With PBE+U, we obtain for FeMnNa2F6 in P4/mbm, no. 127 a formation energy from the elements of -2.8 eV/atom.

With DFT-PBEsol, we obtain for ScLa2O2 in I4/mmm, no. 139 (remark: doubtful: a missing or small moment may come from starting with too little spin, or none) a formation energy from the elements of -2.0 eV/atom.

With rev-vdW-DF2, we obtain for MoZrSTe3 in P3m1, no. 156 a formation energy from the elements of -0.7 eV/atom.

Calculations on MoSiC2 in P3m1, no. 156 with DFT (LDA) (remark: doubtful: it includes the strain energy of another functional's geometry) yield a formation energy from the elements of 0.2 eV/atom.

Calculations on a 2D sheet of zirconium diselenide with PET-OMat-S+D3(BJ) (machine-learned potential) yield a formation energy from the elements of -1.2 eV/atom.

Calculations on Ge2Ga2Se5 in P-3m1, no. 164 with rev-vdW-DF2 yield a formation energy from the elements of -0.3 eV/atom.

Calculations on xenotime-type scandium phosphate with DFT-PBEsol yield a formation energy from the elements of -3.0 eV/atom.

Calculations on ZrHfSiGe in Pm, no. 6 with rVV10 (remark: doubtful: it includes the strain energy of another functional's geometry) yield a formation energy from the elements of -0.7 eV/atom.

With SevenNet-0 (machine-learned potential), we obtain for ZnHg2BeTe4 in Pmm2, no. 25 a formation energy from the elements of -0.3 eV/atom.

With DFT-r2SCAN, we obtain for InAlSbAs in P3m1 a formation energy from the elements of -0.3 eV/atom.

With DFT-PBEsol, we obtain for TiGeCSi in P3m1, no. 156 a formation energy from the elements of 0.0 eV/atom.

With PET-OMAD-S (machine-learned potential), we obtain for HfGeN2 in P4/mmm a formation energy from the elements of -0.7 eV/atom.

With DFT-PBE, we obtain for NiTi in R-3m a formation energy from the elements of -0.1 eV/atom. In the lab, NiTi (phase not stated) shows a formation enthalpy of -66.53 kJ/mol (298 K).

With optB88-vdW, we obtain for AgSbSn2O6 in R3, no. 146 (remark: doubtful: it relaxed to a cell whose proportions differ from the given one's by over 8%) a formation energy from the elements of -1.4 eV/atom.

Calculations on potassium hexachlorotantalate(IV) in Fm-3m, no. 225 with DFT (LDA) yield a formation energy from the elements of -1.8 eV/atom. In experiments on it, the formation enthalpy is -1684 kJ/mol (powder, 298.15 K, National Bureau of Standards evaluation of thermochemical measurements).

With DFT-PBEsol, we obtain for IrCaBaO4 in I4mm, no. 107 a formation energy from the elements of -2.0 eV/atom.

Calculations on CdAu in P-6m2, no. 187 with DFT-PBEsol yield a formation energy from the elements of -0.1 eV/atom. In experiments on CdAu (phase not stated), the formation enthalpy is -9.28 kcal/mol (298.15 K).

Calculations on Co6ScGe6 in P6/mmm, no. 191 with RPBE (remark: doubtful: it includes the strain energy of another functional's geometry) yield a formation energy from the elements of -0.3 eV/atom.

Calculations on GaBAsSb in P3m1, no. 156 with PET-OMAD-S (machine-learned potential) yield a formation energy from the elements of 0.2 eV/atom.

Calculations on WTiN in P3m1, no. 156 with SevenNet-0 (machine-learned potential) yield a formation energy from the elements of -0.9 eV/atom.

Calculations on Zn4SSe3 in Pmm2 with DFT-PBEsol (remark: doubtful: it includes the strain energy of another functional's geometry) yield a formation energy from the elements of -0.4 eV/atom.

With PET-OMAD-S (machine-learned potential), we obtain for Zn4SSe2Te in C2/m a formation energy from the elements of -0.4 eV/atom.

With rev-vdW-DF2, we obtain for Ga2PI in R3m, no. 160 a formation energy from the elements of -0.2 eV/atom.

With DFT-r2SCAN, we obtain for alpha′-V2NaO5 a formation energy from the elements of -2.6 eV/atom.

With DFT-PBE, we obtain for TiHfPb2O6 in Pmm2, no. 25 (remark: doubtful: it includes the strain energy of another functional's geometry) a formation energy from the elements of -2.4 eV/atom.

Calculations on GaInSbAs in R3m, no. 160 with PET-OMat-S (machine-learned potential) yield a formation energy from the elements of -0.1 eV/atom.

With DFT-PBE, we obtain for MnFeCo2Ni4 in P-4m2 a formation energy from the elements of -0.1 eV/atom.

With MACE-MPA-0 (machine-learned potential), we obtain for CuLaSrO4 in Cmmm, no. 65 a formation energy from the elements of -2.4 eV/atom.

Calculations on HfZrSr2O6 in P4/mmm, no. 123 with DFT-PBEsol yield a formation energy from the elements of -3.6 eV/atom.

Calculations on MoTi3Si3Ge in Pmm2, no. 25 with PET-MAD-S 1.6 (machine-learned potential) yield a formation energy from the elements of -0.4 eV/atom.

Calculations on tin carbide in R3m, no. 160 with PET-MAD-S 1.6 (machine-learned potential) yield a formation energy from the elements of 0.7 eV/atom.

With DFT-r2SCAN, we obtain for RuTeSe in Pmn21, no. 31 a formation energy from the elements of -0.4 eV/atom.